Calculated properties

- MoRh2Ir [Amm2]: DFT (r2SCAN) states at the Fermi level 0.73 per eV per atom
- Y3CBi [Cmmm]: DFT (r2SCAN) unscreened plasma energy of free electrons 2.78 eV, least unscreened plasma energy over polarisations 2.28 eV, lowest plasmon 14.74 eV, sunlight absorbed by an opaque piece 57 %, daylight through a 10 nm film 37 %, width of hyperbolic range 0.00 eV
- BeO [P63/m]: DFT (r2SCAN) field gradient Vzz (Be) 0.37 ×10²¹ V/m², field gradient's asymmetry (Be) 0.50, quadrupole coupling size (Be) 0.473 MHz, highest NQR line (Be) 0.246 MHz, field gradient Vzz (O) -1.65 ×10²¹ V/m², field gradient's asymmetry (O) 0.48; vs experimental value: BeO (P63mc): quadrupole coupling 0.0394 MHz (for Be, for ⁹Be, by nuclear magnetic resonance, on a single crystal)
- ordered Sr0.5Ca0.5Te [P63/mmc]: r2SCAN+rVV10 nearest neighbours (Ca–Te) 3.18 Å, nearest neighbours (Sr–Te) 3.34 Å
- TlInF2 [P4mm]: hybrid DFT (HSE06) theoretical band gap 0.8 eV
- MnFeTi2O6 [P1]: r2SCAN+U elastic constant (C44) 56.3 GPa, elastic constant (C55) 55.4 GPa, elastic constant (C66) 80.9 GPa, elastic constant (C14) -5.4 GPa, elastic constant (C15) -17.8 GPa, elastic constant (C16) 0.3 GPa
- KSr2NbO5 [Immm]: DFT (r2SCAN) energy above hull 15 meV/atom, cohesive energy 5.69 eV/atom, density 4.51 g/cm³
- Mn2CoIr [I-4m2]: DFT (r2SCAN) mean Bader charge (Mn) 0.62 e, mean Bader charge (Co) 0.05 e, mean Bader charge (Ir) -1.30 e
- La2Ir4Ge3P [P-4m2]: DFT (r2SCAN) absorption of a small sphere in water (400 to 700 nm) 16 μm²/μm³, absorption of a small sphere in water (700 to 1350 nm) 6.2 μm²/μm³
- Mo4Al17 [C2/c]: DFT (r2SCAN) formation energy -0.3 eV/atom
- Sc2PtGa2 [P4/mbm]: DFT (r2SCAN) field gradient Vzz (Sc) -2.72 ×10²¹ V/m², field gradient's asymmetry (Sc) 0.08, quadrupole coupling size (Sc) 14.5 MHz, highest NQR line (Sc) 3.10 MHz, field gradient Vzz (Ga) -2.36 ×10²¹ V/m², field gradient's asymmetry (Ga) 0.76
- ZrSeS [Pmn21]: r2SCAN+rVV10 electron mass within layers 0.65 m_e, electron density of states mass 3.0 m_e, effective density of conduction states at 300 K 1.3e+20 per cm³, distance to the next conduction band 0.00 eV, hole mass 0.64 m_e, hole mass within layers 0.79 m_e
- Lu2Nb2O7 [Fd-3m]: DFT (r2SCAN) formation energy -3.3 eV/atom
- ordered TiGa1.5Al0.5 [Cmmm]: DFT (r2SCAN) formation energy -0.5 eV/atom
- CoMnAlO4 [P4122]: r2SCAN+U mean Bader charge (Co) 1.38 e, mean Bader charge (Mn) 1.82 e, mean Bader charge (Al) 2.58 e, mean Bader charge (O) -1.44 e
- Y2SnTe [P4/mmm]: hybrid DFT (HSE06) theoretical band gap 0.0 eV
- C3H3CsN2O3S [P21/c]: r2SCAN+rVV10 mean Bader charge (Cs) 0.92 e, mean Bader charge (C) 0.26 e, mean Bader charge (O) -1.43 e, mean Bader charge (N) -0.81 e, mean Bader charge (H) 0.26 e, mean Bader charge (S) 3.45 e
- C9H16N2O3 [P-1]: r2SCAN+rVV10 mean Bader charge (C) 0.52 e, mean Bader charge (H) 0.12 e, mean Bader charge (O) -1.29 e, mean Bader charge (N) -1.34 e
- Sc6GeSe5 [C2/m]: DFT (r2SCAN) plasma frequency 4.03 eV, rms Fermi velocity 5.01 ×10⁵ m/s, resistivity times mean free path 16.1 ×10⁻¹⁶ Ω m², lowest plasma frequency 3.75 eV, highest plasma frequency 4.26 eV, resistivity times mean free path along best axis 14.8 ×10⁻¹⁶ Ω m²
- Nd4Ni3O8 [I4/mmm]: r2SCAN+U (remark: 4f levels left out; 4f moments left out) gap slope with pressure 5.6 meV/GPa, theoretical gap slope with log volume -0.83 eV, theoretical least direct gap slope with log volume -1.31 eV, log moment slope with log volume 0.20, hydrostatic bulk modulus 149 GPa
- Na2Cu2B12O21 [C2/c]: DFT (r2SCAN) electron density of states mass 19 m_e, effective density of conduction states at 300 K 2.1e+21 per cm³, distance to the next conduction band of its spin 0.00 eV, hole mass 27 m_e, hole density of states mass 14 m_e, effective density of valence states at 300 K 1.3e+21 per cm³
- ScCu12 [I4/mmm]: DFT (r2SCAN) mean Bader basin volume (Sc) 11.4 Å³, mean Bader basin volume (Cu) 12.6 Å³
- CaTiWO6 [P-31c]: DFT (r2SCAN) volume 13 Å³/atom
- NiPd2Ga8 [C2/m]: DFT (r2SCAN) volume 16 Å³/atom